rocksalt YS was studied in revTPSS, where its average volume per atom equals 21.0 Å³ per atom. As measured, YS (Fm-3m) has a volume of 20.65 Å³/atom (diffraction).

Ba2TiO4 [P21/c] was studied in HSE06, where its heat of formation equals -3.12 eV per atom. When it is measured, the formation enthalpy is -538 kcal/mol (298 K).

Within PBE0, PdH [Fm-3m] is found to have a heat of formation of -0.14 eV per atom.

Within r2SCAN-L, skutterudite IrSb3 is found to have a heat of formation of -0.34 eV per atom. When it is measured, the formation enthalpy is -182 kJ/mol (powder, high-temperature direct synthesis calorimetry).

Within r²SCAN, normal spinel MgAl2O4 is found to have an average volume per atom of 9.4 Å³ per atom. Experimentally, MgAl2O4 (Fd-3m) has a volume of 9.45 Å³/atom (diffraction).

NaInTe2 [I4/mcm] (on the r2SCAN+rVV10 structure) was studied in HSE06 with spin-orbit coupling, where its theoretical band gap Eg equals 1.23 eV.

SnP2S6 [R3] (on the r2SCAN+rVV10 structure) was studied in B3LYP (remark: it relaxed far from the starting structure), where its theoretical band gap Eg equals 2.44 eV. In the lab, SnP2S6 (R3) shows a band gap of 2.3 eV (layered rhombohedral R3, single crystal, UV-Vis-NIR transmission).

fluorite CdF2 was studied in HSE06+D3, where its elastic modulus C33 equals 189 GPa, its elastic modulus C44 equals 22.4 GPa and its elastic modulus C66 equals 22.4 GPa. Experiment gives it a C44 of 21.8 GPa.

Within r2SCANh, Pd2Ga [Pnma] is found to have an average volume per atom of 14.5 Å³ per atom. When it is measured, the volume is 14.54 Å³/atom (diffraction).

Within B3LYP, cubic CoSe2 is found to have a theoretical band gap Eg of 0.69 eV. Measurements on it find a band gap of 0 eV (pyrite, a metal, no gap).

Within GGA-PBE, Fe3P [I-4] is found to have an elastic modulus C33 of 295 GPa, an elastic modulus C44 of 90.2 GPa and an elastic modulus C66 of 97.0 GPa.

sillenite-type Bi12SiO20 (single point on the r2SCAN geometry) was studied in G0W0@r2SCAN, where its theoretical direct band gap equals 4.16 eV.

rock-salt HfC [Fm-3m] was studied in optB86b-vdW, where its K0 equals 249 GPa. In experiments on HfC (Fm-3m), the bulk modulus is 242 GPa (room-temperature experiment of Brown et al. 1966).

PrH2 [Fm-3m] was studied in MACE-MPA-0 (a learned potential that was trained on PBE), at its own relaxed structure and not DFT's, where its average volume per atom equals 14.1 Å³ per atom. Experiment gives it a volume of 13.80 Å³/atom (diffraction).

AlN [F-43m] was studied in r2SCAN0, where its theoretical band gap Eg equals 5.72 eV. When AlN (F-43m) is measured, the band gap is 5.34 eV (zincblende).

ferruccite (NaBF4) was studied in optB88-vdW, where its average volume per atom equals 11.8 Å³ per atom. In experiments on it, the volume is 12.11 Å³/atom (diffraction).

Within G0W0@HSE06, tetragonal SrWO4 (single point on the r2SCAN geometry) is found to have a theoretical band gap Eg of 7.40 eV.

Within r²SCAN, A15 V3Ir is found to have a lattice parameter along the a axis of 4.765 angstrom. Measurements on it find a = 4.785 Å (Cr3Si type).

CrCl2 [Pnnm] was studied in BEEF-vdW, where its site-resolved spin magnetic moment of Cr equals 3.40 μB. As measured, it has an ordered moment of 3.86 μB (distorted rutile, for Cr).

Within HSE06, GdAgGe [P-62m] is found to have an average volume per atom of 21.3 Å³ per atom. When GdAgGe (P-62m) is measured, the volume is 20.92 Å³/atom (diffraction).

Within vdW-DF2, hexagonal perovskite Ba5Ta4O15 is found to have a lattice parameter along the a axis of 5.941 angstrom and a cell length c of 12.133 angstrom. In the lab, it shows a = 5.776, c = 11.82 Å (5H).

Within r2SCAN0, orthorhombic perovskite ScAlO3 is found to have a lattice parameter along the a axis of 5.196 angstrom, a lattice parameter b of 7.161 angstrom and a cell length c of 4.903 angstrom. Measurements on it find a = 5.232, b = 7.204, c = 4.937 Å (diffraction, on the paper's own axes).

Within HSE06+D3, CsSCN [Pnma] is found to have an average volume per atom of 25.6 Å³ per atom. Measurements on it find a volume of 26.31 Å³/atom (diffraction).

YAu3 [Pmmn] was studied in BEEF-vdW, where its heat of formation equals -0.72 eV per atom.